Calculated properties

When C3GeSi4 [Pmm2] (-1% biaxial strain in the (001) plane) is calculated with PBEsol, the minimum optical phonon frequency ω_min at the Γ point (imaginary modes negative) is 135.6 1/cm.
We ran PET-OMat-S (machine-learned potential) on ordered IrSi1.5Ge0.5 [Pm] and found that its bulk modulus B0 is 158 GPa.
When RuSn2 [I4/mcm] (-2% biaxial strain in the (110) plane) is calculated with PET-OMAD-S (machine-learned potential), the mean atomic volume is 18.7 Å³/atom. In experiments on unstrained RuSn2 (I4/mcm), the volume is 19.37 Å³/atom (diffraction).
When CsCl-type ruthenium monosilicide (-3.6% uniaxial strain along [111], other dimensions held) is calculated with PBEsol (remark: without LO-TO splitting), the highest optical phonon frequency at Γ is 333 1/cm.
We ran PET-OMAD-S (machine-learned potential) on aluminum nitride [R3m] and found that its polycrystalline shear modulus in the Voigt-Reuss-Hill approximation is 115.6 GPa, its aggregate Young's modulus Y (VRH) is 289.5 GPa, its energy difference ΔE with respect to the wurtzite phase is 13.16 meV per atom, its Voigt-Reuss-Hill Poisson ratio ν_VRH is 0.252, its Vickers hardness HV from an empirical formula is 17.46 GPa and its isotropic aggregate VP is 10.37 km s⁻¹. In experiments on AlN (P63mc), the shear modulus is 131 GPa, the Poisson's ratio is 0.24 (ceramic, 298 K, hot-pressed) and the longitudinal speed of sound is 11350 m/s. In experiments on AlN (phase not stated), the Young's modulus is 310 GPa (ceramic, liquid-phase sintered). In experiments on AlN (wurtzite, P63mc), the Knoop hardness is 1200 kgf/mm² (300 K).
When strontium carbide-I (-0.5% biaxial strain in the (100) plane) is calculated with PBE0, the theoretical bandgap is 3.59 eV.
When IrPTe [P213] is calculated with HSE06, the conduction-band effective mass is 0.61 mₑ.
When Cd2Pt3 [P-3m1] is calculated with PBEsol, the (ρλ)_c is 14.69 10⁻¹⁶ Ω m².
When ZnCdO2 [P4/mmm] (+3.6% uniaxial strain along [001], other dimensions held) is calculated with PBEsol, the minimum optical phonon frequency ω_min at the Γ point (imaginary modes negative) is -168.6 1/cm.
We ran optB88-vdW on InTe2Y [Cm] and found that its theoretical bandgap is 0.00 eV.
We ran r2SCAN on CuRh4 [I4/m] and found that its crystallographic density Dx is 11.82 g/cm^3, its avg. NN distance rNN is 2.649 angstrom, its a-axis lattice constant is 5.959 angstrom, its c-axis length is 3.761 angstrom and its mean separation ⟨d⟩ between rhodium and its 12 closest neighbors is 2.663 angstrom.
We ran HISS on CuAgB2S2Se2 [C2] (+1.6% biaxial strain in the (010) plane, other dimensions held) and found that its theoretical minimum vertical band gap is 3.268 eV.
We ran LDA on CuSnZr [P63mc] and found that its minimum optical phonon frequency ω_min at the Γ point (imaginary modes negative) is 95.26 1/cm.
We ran rVV10 on gallium selenide [Cm] and found that its mean atomic volume is 25.6 Å³/atom. Measurements on GaSe (P63/mmc) find a volume of 24.13 Å³/atom (diffraction).
When Ca2Ge3Mn4Pb [Amm2] is calculated with PET-OMat-S (machine-learned potential), the polycrystalline shear modulus in the Voigt-Reuss-Hill approximation is 32.30 GPa, the aggregate Young's modulus Y (VRH) is 79.51 GPa, the Voigt-Reuss-Hill Poisson ratio ν_VRH is 0.231, the isotropic aggregate VP is 3.820 km s⁻¹, the isotropic aggregate VS is 2.260 km s⁻¹ and the elastic Debye temperature θD is 279.2 K.
We ran HSE06 on ordered GeTe0.25Se0.75 [R3m] (remark: doubtful: it includes the strain energy of another functional's geometry) and found that its mixing energy relative to GeTe and GeSe in the R3m structure is 23.16 meV per atom.